crystal  space group  system  functional  remark  result  experiment
CrCuKN₂  P-4m2  -  PET-OMat-S (machine-learned potential)  -  lowest optical phonon at the zone centre (negative if imaginary) 76.36 cm⁻¹  -
MoN₄Zr₃  Cmmm  -  DFT (PBEsol)  -  density 7.838 g/cm³; mean distance to the nearest neighbour 2.236 Å; lattice constant a 6.300 Å; lattice constant b 8.976 Å; lattice constant c 3.189 Å; mean distance from the Zr site to its 6 nearest neighbours 2.240 Å  -
calcite-type AlBO₃  -  -  DFT (PBE)  without LO-TO splitting  highest zone-center phonon frequency 1223 cm⁻¹  -
HfO₆Sr₂Ti  Amm2  biaxial ε_∥ = +2%, (001) plane  DFT (PBEsol)  doubtful  hole mass (harmonic mean over directions) 1.473 m_e  -
hcp Al  P6₃/mmc  biaxial ε_∥ = -0.5%, (0001) plane  PET-OMat-S (machine-learned potential)  -  lowest optical phonon at the zone centre (negative if imaginary) 119.2 cm⁻¹  -
Ga₄N₆ScY  Cm  -  mBJ  -  computed band gap 3.9 eV  -
Si₅Sn₃  P3m1  -  SCAN  -  computed band gap 0.0 eV  -
MoN₂W  Pmm2  [001] axis strained uniaxially by -1.5%  DFT (PBE)  -  longest distance from W to its first shell of neighbours 2.199 Å; mean transverse strain 0.344 %  -
MnO2  Pnnm  -  DFT-LDA  not the ground state  net magnetic moment 1.0 μB per atom  -
LuYSc2O6  P4/mmm  -  DFT (PBE)  doubtful: it includes the strain energy of another functional's geometry  formation energy -3.0 eV per atom  -
NiWO4  P2/c  -1.5% uniaxial strain along [001]  DFT (PBEsol)  doubtful  hole mass (harmonic mean over directions) 1.044 m_e  -
Pt3Hg3ZnSn  Pmm2  -  DFT (PBEsol)  -  density of states within about 0.2 eV of the Fermi level 0.318 states/eV per atom  -
Si₄Ti₃V  Pmmm  +2.4% axial strain along [100] at fixed cross-section  PW91  -  density of states within about 0.2 eV of the Fermi level 0.674 states/eV per atom  -
Ge₅Si₄Sn  Cm  -  r2SCAN meta-GGA  doubtful: it includes the strain energy of another functional's geometry  formation energy 0.0 eV per atom  -
HfO₆Pb₂Ti  Pmm2  +1% biaxial (001) strain at constant perpendicular cell length  PET-MAD-S 1.6 (machine-learned potential)  without LO-TO splitting  highest zone-center phonon frequency 700 cm⁻¹  -
HfIn₄O₁₄Si₂Zr  Cm  -  SevenNet-l3i5 (machine-learned potential)  -  volume 14 Å³ per atom  -
PbTiO3  R3m  -  DFT (PBEsol)  doubtful  shortest distance from Pb to another atom 2.520 Å  -
Mo₂O₈Zr  P-3m1  biaxial ε_∥ = -0.75%, (0001) plane  HSE06@PBE  -  computed band gap 4.9 eV  -
BiFeO₃  R3c  +1% biaxial (0001) strain at constant perpendicular cell length  DFT (PBEsol)  not the ground state  net magnetic moment 0.7 μB per atom  BiFeO3 (perovskite): saturation moment per atom = 0.01 μB (in a saturating field, 5 K, weak ferromagnetism of canted antiferromagnet, epitaxial film, SQUID magnetometry)
N₄OSSi₄  Cm  -  SCAN  -  computed band gap 5.2 eV  -
AlGa₂P₃  Cmc2₁  biaxial ε_∥ = +1.6%, (100) plane  DFT (PBEsol)  -  hole mass (harmonic mean over directions) 0.296 m_e; energy relative to the unstrained cell 5.566 meV/atom; mean in-plane stress, positive in tension 2.820 GPa  -
elpasolite Cs₂F₆InNa  -  -  DFT (PBEsol)  -  computed smallest direct gap 5.585 eV  -
HfNbO₄  R-3m  -3% biaxial (0001) strain at constant perpendicular cell length  PET-OMat-S (machine-learned potential)  -  energy relative to the unstrained cell 39.78 meV/atom; mean in-plane stress, positive in tension -20.68 GPa  -
MnO₆Sr₂Ti  Fm-3m  [001], [110] shear strain component = +5.4%  mBJ  -  net magnetic moment 0.3 μB per atom  -
rock-salt KCl  Fm-3m  -  HSEsol  -  computed band gap 6.2 eV  band gap = 8.5 eV (NaCl type)
Sc2CuSnN4  P-6m2  -  LAK  -  density of states within about 0.2 eV of the Fermi level 0.386 states/eV per atom  -
O₆Pb₂SnTi  Fm-3m  -  DFT (PBE)  -  lattice constant a 8.085 Å; density 8.508 g/cm³; mean distance to the nearest neighbour 2.159 Å  -
Hg₃Zr  Pm-3m  -  MACE-MPA-0 (machine-learned potential)  -  volume 22 Å³ per atom  volume = 20.79 Å³/atom (diffraction)
Ge₃NaP₃  Pmc2₁  -  HSE03  -  computed smallest direct gap 1.869 eV  -
Cu₂GaInO₄  P-3m1  -  SevenNet-0 (machine-learned potential)  -  shear modulus (Hill average) 31.35 GPa; Young's modulus (Hill average) 87.43 GPa; elastic constant C11 165.8 GPa; elastic constant C12 93.89 GPa; elastic constant C13 107.7 GPa; elastic constant C33 380.6 GPa  -
C₅CrTi₄  R-3m  biaxial ε_∥ = -1%, (0001) plane  DFT (PBE)  -  computed band gap 0.0 eV  -
Hf₃Se₈Ta₂Te₂  P3m1  at p = 1.5 GPa  r2SCAN+D3(BJ)  -  density of states within about 0.4 eV of the Fermi level 0.342 states/eV per atom  -